Calculated properties

crystal  space group  measured  functional  volume [A^3/atom]
chalcopyrite CuInS2  I-42d  volume = 21.20 Å³/atom (diffraction)  DFT (LDA)  20.3